Na2BaSnS4 (I-42d): theory against experiment

Band gap. Calculations give 2.88 eV with HSE06, 3.61 eV with GW (G₀W₀@r2SCAN), 2.33 eV with r2SCAN+rVV10 and 2.33 eV with r2SCAN. In the lab it is 3.27 eV (powder).

Density. Calculations give 3.54 g/cm³ with r2SCAN+rVV10 and 3.48 g/cm³ with r2SCAN. Measurements give 3.498 g/cm³ (tetragonal, single crystal, calculated from X-ray cell).